At the HSE06@PBE level, Ge2Bi2Te5 (Cm) (-3% uniaxial strain along [010], other dimensions held) (remark: doubtful) shows a calculated band gap of 0.8 eV. Experimentally, ErNi4As2 (P42/mnm) has a volume of 13.98 Å³/atom (diffraction). According to GGA-PBE, ErNi4As2 (P42/mnm) has an atomic volume of 14 Å³/atom.